{"compound": "Ti3C2Si MAX phase", "system": "+2% (10-10) biaxial strain", "experiment": "unstrained Ti3C2Si (P63/mmc): volume = 12.06 Å³/atom (diffraction)", "method": "DFT-PBEsol", "atomic volume [Å^3/atom]": 12.1}
{"compound": "ordered Hf0.5Zr0.5O3", "space_group": "No. 6", "method": "HSE06+D3(BJ)", "calculated E_g [eV]": 5.45}
{"compound": "Nb2Cu", "space_group": "No. 194", "system": "at 10 GPa", "method": "DFT-PBEsol", "atomic volume [Å^3/atom]": 14.8}
{"compound": "TaCr3Al2C2", "space_group": "No. 156", "method": "r²SCAN+rVV10", "E_form [eV atom⁻¹]": -0.18}
{"compound": "Cd3BeS2Te2", "space_group": "No. 6", "system": "+1.5% (001) biaxial strain", "method": "DFT-PBEsol", "atomic volume [Å^3/atom]": 26.7}
{"compound": "perovskite magnesium metagermanate", "experiment": "MgGeO3 (phase not stated): formation enthalpy = -1208.3 kJ/mol (298 K)", "method": "rev-vdW-DF2", "E_form [eV atom⁻¹]": -2.26}
{"compound": "C24H56BiI9N4", "space_group": "No. 2", "method": "PET-MAD-S 1.6 (machine-learned potential)", "E_form [eV atom⁻¹]": -0.26}
{"compound": "rock-salt tantalum(IV) carbide", "system": "[110] axis strained uniaxially by -0.8%", "method": "MGGAC", "mean density of states in a window of roughly ±0.2 eV centred on E_F [states/eV per atom]": 0.291, "average electron speed at the Fermi level [10⁵ m/s]": 10.29}